DFT results

Calculations on K3Ac2ScS6 (space group C2/m) with HSE yield a theoretical direct gap E_g^dir of 3.61 eV, a theoretical energy gap including spin-orbit interaction of 3.36 eV and a theoretical E_g^dir (with SOC) of 3.53 eV.

Calculations on Sr₃Ir₂H₁₂ (space group P-3m1) with r²SCAN yield a theoretical direct gap E_g^dir of 3.91 eV and a theoretical energy gap including spin-orbit interaction of 3.62 eV.

Calculations on C₁₅H₁₇FN₂O₅ (space group P2₁) with HSE yield a theoretical direct gap E_g^dir of 3.69 eV and a theoretical energy gap including spin-orbit interaction of 3.69 eV.

Calculations on C34H28O2 (space group P-1) with HSE yield a theoretical direct gap E_g^dir of 3.97 eV and a theoretical energy gap including spin-orbit interaction of 3.97 eV.

With HSE, we obtain for Ag₂CdF₄ (space group Cmmm) a theoretical direct gap E_g^dir of 2.36 eV and a theoretical energy gap including spin-orbit interaction of 2.32 eV.

Calculations on Na₃Pm₃HfS₈ (space group R-3m) with HSE (remark: 4f levels left out) yield a theoretical direct gap E_g^dir of 2.73 eV, a theoretical energy gap including spin-orbit interaction of 2.67 eV and a theoretical E_g^dir (with SOC) of 2.67 eV.

Calculations on CaZrTi2O7 (space group P-1) with HSE yield a theoretical direct gap E_g^dir of 4.70 eV and a theoretical energy gap including spin-orbit interaction of 4.63 eV.

Calculations on TlGa₂I₃ (space group I4/mmm) with r²SCAN+rVV10 yield a theoretical direct gap E_g^dir of 1.79 eV and a theoretical energy gap including spin-orbit interaction of 1.64 eV.

With r²SCAN+rVV10, we obtain for C₆H₆Cl₂HgN₂O (space group P-1) a theoretical direct gap E_g^dir of 3.04 eV and a theoretical energy gap including spin-orbit interaction of 3.03 eV.

With r²SCAN, we obtain for BaAsF₅ (space group P-1) a theoretical direct gap E_g^dir of 6.01 eV.

Calculations on KGeBr3 (space group P21/m) with HSE yield a theoretical direct gap E_g^dir of 3.89 eV and a theoretical energy gap including spin-orbit interaction of 3.77 eV.

Calculations on Na₃Tl₃HgBr₈ (space group R-3m) with HSE yield a theoretical direct gap E_g^dir of 2.93 eV, a theoretical energy gap including spin-orbit interaction of 2.66 eV and a theoretical E_g^dir (with SOC) of 2.89 eV.

With HSE, we obtain for Na₆Mn₃Cl₁₄ (space group P3) a theoretical direct gap E_g^dir of 1.84 eV.

With HSE, we obtain for Sr₂Cu₂TeSeF₂ (space group P4mm) a theoretical direct gap E_g^dir of 2.28 eV, a theoretical energy gap including spin-orbit interaction of 2.11 eV and a theoretical E_g^dir (with SOC) of 2.11 eV.

With HSE, we obtain for Mg₆Ge₂Si (space group Immm) a theoretical direct gap E_g^dir of 0.79 eV and a theoretical energy gap including spin-orbit interaction of 0.47 eV.

Calculations on TlCrTeO₆ (space group P-31c) with r²SCAN yield a theoretical direct gap E_g^dir of 0.36 eV and a theoretical energy gap including spin-orbit interaction of 0.31 eV.

Calculations on Ca₄Mn₄O₁₁ (space group P2₁) with HSE yield a theoretical direct gap E_g^dir of 2.52 eV.

With GW (G0W0 from HSE06), we obtain for TaMo₂O₆ (space group P4₂nm) a theoretical direct gap E_g^dir of 1.31 eV, a theoretical energy gap including spin-orbit interaction of 1.11 eV, a Z factor at the valence band edge of 0.74 and a Z(CBM) of 0.74.

With HSE, we obtain for Li₅MoBr₈ (space group Cmmm) a theoretical direct gap E_g^dir of 3.71 eV.

With r²SCAN, we obtain for RbLiDy2O4 (space group Cmcm) (remark: 4f levels left out) a theoretical direct gap E_g^dir of 4.11 eV.

Calculations on silver gallium ditelluride (space group P-4m2) with HSE yield a theoretical direct gap E_g^dir of 0.55 eV, a theoretical energy gap including spin-orbit interaction of 0.31 eV and a theoretical E_g^dir (with SOC) of 0.31 eV. Experiment gives AgGaTe2 (I-42d) a band gap of 1.36 eV and a band gap of 1.32 eV.

Calculations on Cs₂MnNpO₆ (space group I4/mmm) with r²SCAN+U yield a theoretical direct gap E_g^dir of 0.98 eV and a theoretical energy gap including spin-orbit interaction of 0.78 eV.

Calculations on Ge2SeS (space group Pmc21) with HSE yield a theoretical direct gap E_g^dir of 1.61 eV and a theoretical energy gap including spin-orbit interaction of 1.54 eV. When Ge2SeS (alloy, Pnma) is measured, the smallest direct gap is 1.38 eV (polarised absorption and photoreflectance) and the band gap is 1.28 eV (optical absorption).

With HSE, we obtain for C₁₀H₈F₅O₄Re (space group P-1) a theoretical direct gap E_g^dir of 3.33 eV, a theoretical energy gap including spin-orbit interaction of 3.25 eV and a theoretical E_g^dir (with SOC) of 3.28 eV.

Calculations on PbPu(BO3)2 (space group R-3) with HSE yield a theoretical direct gap E_g^dir of 2.71 eV.

With GW (G0W0 from r²SCAN), we obtain for LiLa(CN₂)₂ (space group P2₁/m) a theoretical direct gap E_g^dir of 5.26 eV, a Z factor at the valence band edge of 0.78, a Z(CBM) of 0.82, a theoretical energy gap including spin-orbit interaction of 5.08 eV and a theoretical E_g^dir (with SOC) of 5.27 eV.

Calculations on K₂Sm₂NpSe₆ (space group C2/m) with HSE (remark: 4f levels left out) yield a theoretical direct gap E_g^dir of 2.48 eV.

Calculations on 6H-rubidium magnesium trichloride with HSE yield a theoretical direct gap E_g^dir of 6.32 eV and a theoretical energy gap including spin-orbit interaction of 6.31 eV.

Calculations on SrMg₂Ti₂O₇ (space group Imm2) with r²SCAN yield a theoretical direct gap E_g^dir of 3.38 eV.

Calculations on RbCrCl₃ (space group P-1) with HSE yield a theoretical direct gap E_g^dir of 3.34 eV.

Calculations on BiInTe₃ (space group P2₁/m) with HSE yield a theoretical direct gap E_g^dir of 0.72 eV, a theoretical energy gap including spin-orbit interaction of 0.23 eV and a theoretical E_g^dir (with SOC) of 0.30 eV.

Calculations on YBeF₅ (space group C2/c) with r²SCAN yield a theoretical direct gap E_g^dir of 8.49 eV.